Calculated properties

Task: estimate the an estimate of Ce³⁺'s light (r2SCAN+U ΔSCF and a learned potential's force constants) result for orthorhombic LaYO3.
Answer: estimated Ce³⁺ Stokes shift 0.34 eV and estimated PL linewidth of each Ce(III) doublet component at room temperature 229 meV

Task: estimate the r2SCAN result for the (112) surface of CeHfO4 (I41/a).
Answer: ionization energy 6.62 eV

Task: estimate the r2SCAN result for VGeSi (P4/nmm).
Answer: K_0 138 GPa

Q: What does r2SCAN give for Zr4NbN5 (I4/mmm)?
A: The total magnetic moment per atom is 0.00 μ_B/atom.

Task: estimate the r2SCAN result for Cd2SiO4 (Pnma).
Answer: K_0 124 GPa
Measurements on Cd2SiO4 (Fddd) find a bulk modulus of 119.5 GPa (by diffraction, on a single crystal).

Task: estimate the r2SCAN+rVV10 result for Ba2RhGa (R3m).
Answer: modulus of rigidity (G) 4 GPa and E-modulus 12 GPa

Q: What does r2SCAN give for Ni8PtBe3Si4 (Pm-3m)?
A: The density is 8.01 g/cc, the energy above the convex hull of competing phases is 117 meV atom⁻¹, the E_coh is 5.00 eV/atom and the total density of states (TDOS) at E_F is 0.47 per eV per atom.

Task: estimate the r2SCANh result for Mg12BeS13 (R3).
Answer: formation energy -1.62 eV/atom

Task: estimate the r2SCAN result for Ba2ZnN2 (I4/mmm).
Answer: modulus of rigidity (G) 25 GPa and E-modulus 65 GPa

Q: What does r2SCAN+U give for Fe12SiO4(PO4)7 (P1)?
A: The K_0 is 100 GPa.

Q: What does r2SCAN+rVV10 give for (H3O)3Cd3(HCl)3I6ClF2 (Cm)?
A: The total magnetic moment per atom is 0.00 μ_B/atom.

Task: estimate the PBEsol result for Zn47Cr15Zr2N64 (Cm) (compare: mixture).
Answer: GGA-PBEsol atomic volume 11.31 Å^3/atom and PBEsol formation enthalpy ΔH_f at 0 K -0.256 eV/atom

Task: estimate the r2SCAN result for Tl3Lu3WO12 (R3).
Answer: formation energy -2.35 eV/atom

Task: estimate the r2SCAN result for Y3Si4 (Cmcm).
Answer: modulus of rigidity (G) 58 GPa and E-modulus 141 GPa

Task: estimate the r2SCAN result for TaPt2 (Cmcm).
Answer: total magnetic moment per atom 0.00 μ_B/atom

Q: What does r2SCAN give for Ti8Pb3O4 (C2/m)?
A: The total magnetic moment per atom is 0.05 μ_B/atom.

Task: estimate the an optimally tuned hybrid with spin-orbit coupling result for ZnB4O7 (Cmcm).
Answer: computed E_gap 9.45 eV

Task: estimate the r2SCAN result for YScMg14 (Amm2).
Answer: K_0 42 GPa

Task: estimate the r2SCAN result for BaMn6Fe2Ga2As2 (I4/mmm).
Answer: atomic volume 16.9 Å^3/atom

Task: estimate the r2SCAN result for Sc6Nb3C8 (P-31m).
Answer: K_0 183 GPa

Task: estimate the r2SCAN+rVV10 result for Hf2Ge8TaMoF32 (P-1).
Answer: computed E_gap 2.31 eV

Task: estimate the r2SCAN result for Li2CdSiSe4 (I-42m).
Answer: computed minimum direct band gap 2.46 eV

Q: What does PBEsol give for CaPuO4 (R-3m) (remark: the magnetic order is undecided)?
A: The largest site-resolved magnetic moment is 1.97 Bohr magnetons, the saturation magnetization is 0.32 T, the magnitude of the spin polarization at the Fermi level is 100 % and the energetic preference for ferromagnetism over the lowest-lying alternative ordering is 2 meV per magnetic atom.

Task: estimate the r2SCAN result for KNaLaTaO5 (P4/nmm).
Answer: atomic volume 15.4 Å^3/atom

Q: What does r2SCAN give for Pt5Cu2Si(041) surface (Pbam)?
A: The vacuum work function is 5.35 eV.

Q: What does r2SCAN give for Ti7N8 (P-43m)?
A: The density is 4.95 g/cc, the energy above the convex hull of competing phases is 50 meV atom⁻¹, the E_coh is 6.55 eV/atom and the total density of states (TDOS) at E_F is 0.25 per eV per atom.

Task: estimate the r2SCAN result for Mg5Zn3WSi3O17 (P1).
Answer: atomic volume 11.0 Å^3/atom

Q: What does r2SCAN+rVV10 give for GaSi2O4(AsO4) (P32)?
A: The formation energy is -2.31 eV/atom.

Q: What does r2SCAN+rVV10 give for the (100) surface of Ag2PbZnS4 (I-4)?
A: The ionization energy is 5.59 eV.

Q: What does r2SCAN give for Zr4AlN2 (Cmcm)?
A: The density is 6.29 g/cc, the energy above the convex hull of competing phases is 53 meV atom⁻¹, the E_coh is 6.42 eV/atom and the total density of states (TDOS) at E_F is 0.37 per eV per atom.

Q: What does r2SCAN+rVV10 give for CdIn30TcSe40S8 (P1)?
A: The K_0 is 43 GPa.

Q: What does r2SCAN give for Li2Zn5TiS8 (P-4)?
A: The atomic volume is 20.0 Å^3/atom.